Computed values

Calculations on Au2InGaO4 [C2/m] (-3% uniaxial strain along [001], other dimensions held) with r2SCAN yield a calculated minimum direct energy gap of 0.406 eV.
Calculations on Al3GaAs4 [P-43m] (-2.25% biaxial strain in the (111) plane, other dimensions held) with r2SCAN yield a total energy per atom referenced to zero strain of 14.72 meV/atom and a mean in-plane normal stress in the tension-positive convention of -4.739 GPa.
With rev-vdW-DF2, we obtain for 1T-PtSe2 a softest optical mode frequency at q = 0 (negative if unstable) of 164.3 cm^-1.
With PET-OMat-S (machine-learned potential), we obtain for Ir3Ni3GeSi2 [P-6] (-0.75% biaxial strain parallel to (0001)) an average volume per atom of 12.7 Å^3/atom.
Calculations on ordered Ge0.375Sn0.375Si0.25 [Cm] (4.5 GPa) with PBE yield a largest Sn–ligand distance in the first coordination shell of 2.820 Å and a relative change in volume ΔV/V0 of -7.502 %.
Calculations on BaAlBO3F2 [P-62c] (uniaxially strained by +0.75% along [0001]) with PET-OMAD-S+D3(BJ) (machine-learned potential) yield a total energy per atom referenced to zero strain of 0.161 meV/atom and a tension-positive uniaxial stress of 0.593 GPa.
Calculations on Co4Nb2O9 (cobalt niobium oxide) [P-3c1] with r2SCAN yield a magnetic moment of 0.00 μB per atom.
With PBE, we obtain for TiMoRu2 [P4/mmm] (+1% uniaxial strain along [001]) an average volume per atom of 14.8 Å^3/atom.
With r2SCAN, we obtain for SrVB3O7 [Cmme] a magnetic moment of 0.17 μB per atom.
Calculations on Mo2Cr2CN3 [P3m1] (+1.5% biaxial strain parallel to (10-10)) with PBE (remark: doubtful) yield a lattice constant c of 11.00 Å, a ρ of 7.702 g/cm3, an average nearest-neighbor distance of 2.091 Å, a distance from carbon to the closest atom in its first coordination shell of 2.053 Å, a largest C–ligand distance in the first coordination shell of 2.192 Å and a strain perpendicular to the (10-10) plane of -0.827 %.
With rSCAN, we obtain for ordered TiGe0.25Si1.75 [C2] a density of electronic states g(E) within roughly 0.4 eV on either side of the Fermi level of 0.340 states/eV per atom.
Calculations on In2Ga3AlAs6 (indium gallium aluminum arsenide) [Cm] (uniaxially strained by -2% along [100]) with PBEsol yield an average volume per atom of 24.2 Å^3/atom.
With LDA+U, we obtain for a sheet of FeCl3 a maximum spin magnetic moment on a single atom of 4.032 μB.
With PET-OMAD-S (machine-learned potential), we obtain for Ca2GaIn [Amm2] a heat of formation of -0.47 eV/atom.
Calculations on Sr2LuIn intermetallic [Fm-3m] with PBEsol yield an average volume per atom of 33.8 Å^3/atom.
With PBEsol, we obtain for La2PbZrO6 [R-3] an orientationally averaged effective hole mass (harmonic average) of 0.872 m_e, a GH of 44.68 GPa, a Hill-averaged Young's modulus of 115.9 GPa, an elastic stiffness coefficient c11 of 205.8 GPa and an elastic stiffness coefficient c12 of 108.6 GPa.
In experiments on unstrained WS2 (P63/mmc), the band gap is 1.35 eV (indirect). Calculations on WS2 (tungsten sulfide) [P6_3/mmc] (+2.4% equibiaxial strain in (0001), other strain components zero) with PBE0@PBE yield a calculated VBM–CBM gap of 1.96 eV.
Calculations on ordered Ta0.5Nb0.5N [P3m1] with revPBE yield a calculated VBM–CBM gap of 0.00 eV.
Calculations on Na2LiSbO4 [P-6m2] with SevenNet-0 (machine-learned potential) (remark: without LO-TO splitting) yield an ω_max(Γ) of 787 cm^-1.
When Si (Fd-3m) is measured, the transverse speed of sound is 5.84 km/s (approximate). When Si (diamond, Fd-3m) is measured, the Debye temperature is 640 K (300 K). With PBE, we obtain for Si [C2/m] a S-wave velocity of the polycrystalline material of 4.952 km s⁻¹ and a Debye temperature from elastic wave velocities of 588.9 K.
With PBE, we obtain for WSnS4 (tungsten tin sulfide) [I-4] a unit-cell edge length a of 6.089 Å, a lattice constant c of 10.78 Å, a ρ of 3.578 g/cm3 and an average nearest-neighbor distance of 2.303 Å.
With PET-OMAD-S (machine-learned potential), we obtain for TaWVP3 (tantalum tungsten vanadium phosphide) [Cm] a heat of formation of -0.82 eV/atom.
Calculations on Ca2BiTaO6 (calcium bismuth tantalum oxide) [I4/m] (using the Pb2BiTaO6 cell parameters) with LDA yield a calculated minimum direct energy gap of 2.478 eV.
Calculations on Lu2CH2 [I-4m2] with vdW-DF-cx yield an average volume per atom of 19.4 Å^3/atom.
With PBEsol, we obtain for ordered Hf0.4Zr0.6Se2 [I4/mmm] a calculated VBM–CBM gap of 0.00 eV.
With PBEsol, we obtain for Ca6PAsCl6 [P4/mmm] a calculated VBM–CBM gap of 1.93 eV.
Calculations on a sheet of TaSe2 (on the lattice of TaS2) with PBE yield an average nearest-neighbor distance of 2.585 Å, a thickness t measured between outermost atomic centres of 3.444 Å and a Se-site bond length averaged over the 3 nearest neighbours of 2.585 Å.
With PET-MAD-S 1.6 (machine-learned potential), we obtain for Zn4Ta2O9 (zinc tantalum oxide) [P-3c1] (-1.5% biaxial strain parallel to (0001)) a total energy per atom referenced to zero strain of 5.526 meV/atom and a mean in-plane normal stress in the tension-positive convention of -5.464 GPa.
Calculations on NiCoSi (nickel cobalt silicide) [F-43m] with PBEsol yield a heat of formation of -0.15 eV/atom.
With rev-vdW-DF2, we obtain for SnZnS2 (tin zinc sulfide) [Pm] (-3% biaxial strain parallel to (010)) a largest S–ligand distance in the first coordination shell of 2.301 Å and a strain perpendicular to the (010) plane of 1.465 %.
With LAK, we obtain for ZrNiGeSi [Pmn2_1] a density of electronic states g(E) within roughly 0.2 eV on either side of the Fermi level of 0.263 states/eV per atom.
When NaBr (Fm-3m) is measured, the volume is 26.65 Å³/atom (305 K, diffraction). With optB88-vdW, we obtain for rock-salt NaBr an average volume per atom of 26.6 Å^3/atom.